{"formula": "rhombohedral CoCu", "sg": "R-3m, rhombohedral", "xc": "DFT (r2SCAN)", "net magnetic moment [μB per atom]": 0.88}
{"formula": "cubic Pt3In7", "sg": "Im-3m, cubic", "xc": "DFT-PBEsol", "remark": "doubtful", "density of states within about 0.4 eV of the Fermi level [states/eV per atom]": 0.278}
{"formula": "WZrS3Se", "sg": "P3m1", "xc": "rev-vdW-DF2", "volume [Å³ per atom]": 20.8}
{"formula": "hexagonal BSb", "sg": "P63/mmc, hexagonal", "xc": "rev-vdW-DF2", "lowest optical phonon at the zone centre (negative if imaginary) [cm⁻¹]": -132.6}
{"formula": "wurtzite BN", "case": "+1.2% uniaxial deformation along [1-100]", "xc": "GW (G0W0 from PBEsol)", "calculated smallest direct gap [eV]": 10.05, "expt.": "BN (hexagonal (layered), P63/mmc): smallest direct gap = 6.42 eV (film, 300 K, photocurrent excitation spectroscopy)"}
{"formula": "alpha-SnO", "case": "under biaxial strain of -1.6% in the (001) plane", "xc": "revPBE+D3(BJ)", "lowest optical phonon at the zone centre (negative if imaginary) [cm⁻¹]": 108.2}
{"formula": "monoclinic Cd3HgZnSe5", "sg": "Cm, monoclinic", "case": "Cm-ordered, unlike-pair fraction 67%", "xc": "DFT (LDA)", "remark": "doubtful: it includes the strain energy of another functional's geometry", "formation energy [eV per atom]": -0.45}
{"formula": "orthorhombic ZrVSi2", "sg": "Pmmm, orthorhombic", "xc": "optB88-vdW", "remark": "doubtful: it includes the strain energy of another functional's geometry", "formation energy [eV per atom]": -0.24}
{"formula": "cubic SrTiO3", "sg": "Pm-3m, cubic", "case": "(001) in-plane biaxial strain of +3%, no out-of-plane cell relaxation", "xc": "rigid-ion Morse (force field)", "energy relative to the unstrained cell [meV/atom]": 23.23, "mean in-plane stress, positive in tension [GPa]": 9.464}
{"formula": "Mn2CoNb2O8", "sg": "C2/c", "xc": "DFT (r2SCAN)", "largest spin moment on one atom [μB]": 4.460}
{"formula": "monoclinic W2TiRuO8", "sg": "Cm, monoclinic", "xc": "DFT-PBEsol", "volume [Å³ per atom]": 11.2}
{"formula": "Fe2AlB2 MAB phase", "case": "under biaxial strain of -1% in the (100) plane", "xc": "SevenNet-l3i5 (machine-learned potential)", "volume [Å³ per atom]": 9.2, "expt.": "unstrained Fe2AlB2 (Cmmm): volume = 9.28 Å³/atom (diffraction)"}
{"formula": "rhombohedral V2WTa2C5", "sg": "R-3m, rhombohedral", "xc": "MACE-MPA-0 (machine-learned potential)", "remark": "without LO-TO splitting", "highest zone-center phonon frequency [cm⁻¹]": 640}
{"formula": "trigonal NbSi5C3Ge3", "sg": "P3m1, trigonal", "xc": "rev-vdW-DF2", "density of states within about 0.4 eV of the Fermi level [states/eV per atom]": 0.304}
{"formula": "hexagonal InS", "sg": "P63/mmc, hexagonal", "xc": "PBE+D3(BJ)", "mean electron effective mass [electron masses]": 0.14, "expt.": "InS (orthorhombic, Pnnm): electron mass = 0.4 m_e"}
{"formula": "L12 TiPt3", "xc": "DFT (r2SCAN)", "volume [Å³ per atom]": 15.1, "expt.": "volume = 14.80 Å³/atom (diffraction)"}